{"compound": "La₄CoTe₂(100)", "space_group": "I4/mmm", "system": "12.1 Å film", "method": "r2SCAN", "density of states within about 0.2 eV of the Fermi level [states/eV per atom]": 1.000}
{"compound": "Mg₆AuBi₂(101̄0)", "space_group": "P6̄2m", "system": "13.2 Å film", "method": "SCAN+rVV10", "remark": "doubtful: it includes the strain energy of another functional's geometry", "surface energy [J/m²]": 0.61}
{"compound": "Ti₆PtSn", "space_group": "Pm3̄", "system": "neutral vacant Sn site (Va_Sn), 32-atom cell", "method": "r2SCAN+SOC", "density of states within about 0.4 eV of the Fermi level [states/eV per atom]": 1.138}
{"compound": "manganese metal (Mn)", "space_group": "P6₃/mmc", "system": "(0001) surface plane, 5.9 Å film", "method": "PET-MAD-S 1.6 (machine-learned potential)", "surface energy [J/m²]": 3.21}
{"compound": "NaHClBr(010)", "space_group": "Cm", "system": "8.8 Å film", "method": "r2SCAN", "ionization potential [eV]": 7.03}
{"compound": "Au₄In₅Sn₃", "space_group": "R3m", "method": "SevenNet-0 (machine-learned potential)", "shear modulus (Hill average) [GPa]": 6.46, "Young's modulus (Hill average) [GPa]": 18.55, "elastic constant C11 [GPa]": 56.60, "elastic constant C12 [GPa]": 43.55, "elastic constant C13 [GPa]": 44.87, "elastic constant C33 [GPa]": 56.06}
{"compound": "ordered InP₀.₅As₀.₅(100)", "space_group": "Pca2₁", "system": "3.6 Å film", "method": "GAM", "electron affinity [eV]": 3.51}
{"compound": "NbAu4", "space_group": "I4/m", "system": "(100) surface, 9.6 Å film", "method": "r2SCAN+D3(BJ)+SOC", "remark": "doubtful: it includes the strain energy of another functional's geometry", "surface energy [J/m²]": 2.09}
{"compound": "tristrontium diphosphide (Sr₃P₂)", "space_group": "P3̄m1", "system": "(101̄0) surface plane, 17.6 Å film", "method": "r2SCAN", "electron affinity [eV]": 2.99}
{"compound": "Ti3CuPt2", "space_group": "P4/mmm", "method": "r2SCAN", "lattice constant a [Å]": 2.812, "lattice constant c [Å]": 11.31, "density [g/cm³]": 11.10, "mean distance to the nearest neighbour [Å]": 2.724, "mean distance from Cu to its 12 nearest neighbours [Å]": 2.723}
{"compound": "silicon monophosphide (SiP)", "space_group": "P3̄m1", "system": "neutral vacant P site (Va_P), 36-atom cell", "method": "r2SCAN+D3(BJ)", "remark": "doubtful", "net spin moment of the cell [μB]": 1.002}
{"compound": "Ba₂PtNi(112̄0)", "space_group": "R3m", "system": "8.6 Å film", "method": "r2SCAN", "remark": "doubtful", "work function [eV]": 2.43}
{"compound": "Sr2AsAt", "space_group": "R-3m", "method": "r2SCAN", "volume [Å³ per atom]": 37.5}
{"compound": "ordered Sn₀.₄Ge₀.₆S₀.₄Se₀.₆", "space_group": "Cm", "method": "MACE-MPA-0 (machine-learned potential)", "lowest optical phonon at the zone centre (negative if imaginary) [cm⁻¹]": 42.46}
{"compound": "Hf5Bi4", "space_group": "I4/m", "system": "(001) surface, 3.8 Å film", "method": "r2SCAN", "surface energy [J/m²]": 1.16}
{"compound": "ordered CdSn₀.₅Ge₀.₅P₂(100)", "space_group": "I4̄", "system": "11.6 Å film", "method": "r2SCAN", "calculated band gap [eV]": 1.08}
{"compound": "ReI3", "space_group": "P21/m", "method": "LC-ωPBE", "remark": "doubtful: the cells may be in different spin or electronic states, so their differences needn't come from the stated change", "calculated widest gap near the Fermi level [eV]": 5.387, "calculated gap between filled and empty levels [eV]": 5.387}
{"compound": "Nb₂Fe₃Co", "space_group": "R3̄m", "system": "Ga substitutional on Co (Ga_Co), 1 in 4", "method": "r2SCAN+rVV10", "substitution energy [eV]": -0.54}
{"compound": "Nb₄W₃(0001)", "space_group": "R3̄m", "system": "6.5 Å film", "method": "HSE06", "density of states within about 0.2 eV of the Fermi level [states/eV per atom]": 1.122}
{"compound": "Sc₂Se", "space_group": "P3̄m1", "system": "neutral vacant Se site (Va_Se), 27-atom cell", "method": "r2SCAN", "mean outward shift of the defect site's first shell of neighbours [Å]": -0.094, "largest shift of a host atom [Å]": 0.110}
{"compound": "Ba2Al", "space_group": "P-62m", "system": "Sn substituting for Al (3-fold site), 11.1% Sn", "method": "HSE06", "density of states within about 0.4 eV of the Fermi level [states/eV per atom]": 0.918}
{"compound": "SnPS3", "space_group": "R-3", "system": "sheet, 3 layers", "method": "rev-vdW-DF2", "electron affinity [eV]": 4.31}
{"compound": "WZ gallium(III) arsenide", "system": "Sb substitutional on Ga (Sb_Ga), 1 in 18", "method": "PBEsol", "remark": "doubtful", "substitution energy [eV]": 2.07}
{"compound": "Sc₆As₃Sb₂Bi", "space_group": "C2/m", "method": "rMS-RPBEl", "remark": "doubtful: it includes the strain energy of another functional's geometry", "energy of formation [eV per atom]": -1.14}
{"compound": "InFeB₂O₆", "space_group": "R3̄", "method": "PBEsol", "remark": "not the ground state", "calculated widest gap near the Fermi level [eV]": 0.733, "calculated gap between filled and empty levels [eV]": 0.733}
{"compound": "Ta4TiTl3", "space_group": "Cmmm", "method": "PET-OMat-S (machine-learned potential)", "elastic Debye temperature [K]": 228.4}
{"compound": "In₅AlAs₆", "space_group": "Pm", "method": "HSE06", "calculated widest gap near the Fermi level [eV]": 0.719, "calculated gap between filled and empty levels [eV]": 0.719}
{"compound": "HfWSi", "space_group": "Pnma", "system": "Ru substitutional on Hf (Ru_Hf), 1 in 8", "method": "HISS", "density of states within about 0.4 eV of the Fermi level [states/eV per atom]": 0.263}
{"compound": "pinchite (Hg₅O₄Cl₂)", "system": "N substitutional on O (N_O), 1 in 16", "method": "r2SCAN+D3(BJ)-ATM", "net spin moment of the cell [μB]": 1, "largest spin moment on one atom [μB]": 0.748}
{"compound": "ordered BaAg₂Ga₁.₅Al₀.₅", "space_group": "C222", "system": "neutral vacant Ag site (Va_Ag) (site 1 of 3), 30-atom cell", "method": "vdW-DF3-opt2", "density of states within about 0.4 eV of the Fermi level [states/eV per atom]": 0.607}
{"compound": "Hf₃Co₂Ni₄Si₆", "space_group": "C2/m", "system": "neutral vacant Si site (Va_Si) (site 1 of 3), 45-atom cell", "method": "PBEsol", "density of states within about 0.4 eV of the Fermi level [states/eV per atom]": 0.647, "spin polarisation near the Fermi level [%]": -1.24, "net spin moment of the cell [μB]": 1.853, "largest spin moment on one atom [μB]": 0.337}
{"compound": "L12 Fe₃Ge", "method": "N12", "density of states within about 0.4 eV of the Fermi level [states/eV per atom]": 0.957, "spin polarisation near the Fermi level [%]": -54.68, "largest spin moment on one atom [μB]": 2.084, "experiment": "ordered moment 2.2 μB (for Fe, magnetization and Mossbauer spectroscopy)"}